Calculated properties

Q: What does r²SCAN give for Ag₂BaGeS₄ in No. 121?
A: The volume is 23.7 Å^3/atom.
Measurements on it find a volume of 23.36 Å³/atom (diffraction).

Task: estimate the G0W0@r2SCAN, before the exciton result for Au₃Mg₂O₆Sb in No. 12.
Answer: calculated G0W0 band gap without excitonic effects 1.77 eV

Q: What does G0W0@r2SCAN give for Ca₂F₅ILi₂ in No. 129?
A: The calculated direct–fundamental quasiparticle gap difference (G₀W₀, electron–hole interaction neglected) is 0.21 eV.

Task: estimate the r2SCAN+rVV10 result for AcAs₂Cu in No. 11.
Answer: theoretical density 8.16 g cm⁻³, energy above the convex hull of competing phases -16 meV atom⁻¹, cohesive energy 4.48 eV per atom and N(EF) 0.13 per eV per atom

Q: What does HSE give for BiClO₃Te in No. 62?
A: The calculated smallest direct gap is 4.84 eV.

Q: What does r²SCAN give for the (110) surface of BNiRh₂Sc in No. 123 (nonmagnetic calculation)?
A: The E_vac − EF is 3.84 eV.

Task: estimate the RPBE result for the (001) surface of B₂Co₅Ge in No. 140 (slab: large).
Answer: RPBE adsorption energy of COOH -0.49 eV, RPBE adsorption energy of HCOO -0.81 eV and ΔE_COOH* − ΔE_HCOO* calculated with RPBE 0.32 eV

Task: estimate the r²SCAN result for CHf₂In₂ in No. 166.
Answer: rigidity modulus 59 GPa and E-modulus 151 GPa

Task: estimate the r²SCAN result for Ni₂₁Pt₅Ta₅Te₁₀ in No. 79.
Answer: mean surface energy of the equilibrium morphology 0.33 J/m^2, Wulff area ratio A_{hkl}/A_total for the dominant form 84 %, flatness of the minimum-surface-energy crystal shape 9.14, elongation of the crystal's equilibrium form 1 and sphericity of the Wulff shape 0.46

Task: estimate the r²SCAN result for the (01-18) surface of Ni3Pt2Ga10 in R-3m (no spin).
Answer: E_vac − EF 4.53 eV

Q: What does HSE give for O₆RbTaTe in No. 91?
A: The total magnetic moment per atom is 0.00 μ_B/atom.

Task: estimate the r²SCAN result for Mg₂Mo₃N₁₀Si₂Ta₂ in No. 12.
Answer: volume 10.2 Å^3/atom

Task: estimate the r²SCAN result for Be₂O₃Zn in No. 36.
Answer: volume 8.2 Å^3/atom

Q: What does r²SCAN give for the (100) surface of B₆Co₂₀Ta₃ in No. 225?
A: The specific surface energy is 3.07 J/m^2.

Q: What does r²SCAN give for Al₂N₄SiZn in No. 26?
A: The optical dielectric constant calculated with r2SCAN is 4.54.

Task: estimate the r²SCAN result for the (0001) surface of C₃Pt₂W₄ in No. 194 (slab: large).
Answer: E_ads(F) from r2SCAN -0.18 eV